Calculated properties

We ran r2SCAN on HgIrHf2 in #129 (remark: the magnetic order is undecided) and found that its total magnetic moment per atom is 0.00 μB per atom.

We ran r2SCAN on Ru6WTi7 in #148 and found that its E_form is -0.70 eV/atom.

We ran DD-r2SCANH with spin-orbit coupling on W3Sc2Li2TeO16 in #3 and found that its theoretical E_g is 5.45 eV.

We ran r2SCAN on 1T-NiTe2 in P-3m1 and found that its total magnetic moment per atom is 0.00 μB per atom.

When AcHO in #129 is calculated with r2SCAN, the high-frequency dielectric constant ε_∞ (r2SCAN) is 4.12.

When Cr4YC4(130) in #87 is calculated with r2SCAN, the r2SCAN-calculated energy of nondissociative adsorption of NH3 is -0.96 eV.

We ran r2SCAN on NiHoSi2 in #71 (remark: 4f moments left out) and found that its total magnetic moment per atom is 0.00 μB per atom.

When Pt2Ti3C2 in #186 is calculated with r2SCAN, the calculated density is 10.48 g/cc, the energy relative to competing phases is 93 meV/atom, the cohesive energy per atom is 6.70 eV/atom and the DOS at the Fermi level is 0.39 per eV per atom.

We ran r2SCAN on CdSc4Hf(AsO4)6 in Cm and found that its total magnetic moment per atom is 0.00 μB per atom.

When Gd4O3(O2)3 in Cm is calculated with r2SCAN+rVV10, the bulk elastic modulus is 118 GPa.

When alpha-PbO in P4/nmm is calculated with HSE06, the theoretical E_g is 1.96 eV. Measurements on it find a band gap of 1.9 eV (tetragonal alpha-PbO, optical measurement).

When CuLiO2 in #12 is calculated with r2SCAN+U, the G is 49 GPa and the E is 126 GPa.

When Ta2Fe3Co4Pd9 in P4/mmm is calculated with r2SCAN, the calculated density is 11.50 g/cc, the energy relative to competing phases is 185 meV/atom, the cohesive energy per atom is 4.90 eV/atom and the DOS at the Fermi level is 0.81 per eV per atom.

When ZrSr3Si2O9 in #14 is calculated with r2SCAN, the bulk elastic modulus is 101 GPa.

We ran HSE06 on LiVO4H2 in #4 and found that its theoretical direct gap E_g^dir is 5.42 eV.

When In7Bi3TlSbS18 in #6 is calculated with HSE06+D3, the theoretical direct gap E_g^dir is 2.36 eV, the calculated density is 5.72 g/cc and the energy relative to competing phases is 19 meV/atom.